[r2SCAN] Ca2ZnO3 (space group Cmc21, orthorhombic): V/N = 14.7 Å³ per atom
[rVV10] CrMn3Te8 (space group R-3m, rhombohedral): V/N = 27.3 Å³ per atom
[PBEsol] Sc6RuCo (space group I4/mmm, tetragonal): V/N = 19.8 Å³ per atom
[r2SCAN] GaAl2P2Sb (space group Cm, monoclinic): V/N = 23.1 Å³ per atom
[PBEsol] RhCu3Pd2 (space group P4/mmm, tetragonal): V/N = 12.9 Å³ per atom
[rev-vdW-DF2] Pt2PdSe6 (space group P-31m, trigonal): V/N = 20.3 Å³ per atom
[GAM] IrGeP (space group Pmn21, orthorhombic): V/N = 16.0 Å³ per atom
[PBEsol] Ag2HgBr4 (space group I-42m): V/N = 30.8 Å³ per atom
[SevenNet-l3i5+D3(BJ) (machine-learned potential)] InGaS3 (space group Cmc21, orthorhombic): V/N = 22.2 Å³ per atom
[PBEsol] KCaP (space group P4/nmm, tetragonal): V/N = 30.3 Å³ per atom
[PBEsol] Li5CuO4 (space group C2/m, monoclinic): V/N = 9.4 Å³ per atom
[PBEsol] Pb4CdSeSTe3 (space group Cm, monoclinic): V/N = 29.4 Å³ per atom
[PBEsol] Mn2B (space group I4/mcm, tetragonal): V/N = 8.5 Å³ per atom [observed: volume 9.29 Å³/atom (diffraction)]
[SevenNet-0 (machine-learned potential)] Cd4MgS3TeSe (space group Cm, monoclinic): V/N = 28.2 Å³ per atom
[HSE06] IrAu5 (space group P-1, triclinic) (remark: doubtful): V/N = 16.9 Å³ per atom
[PBEsol] epsilon-HFeO2 (remark: doubtful): V/N = 6.8 Å³ per atom [observed: volume 8.19 Å³/atom (diffraction)]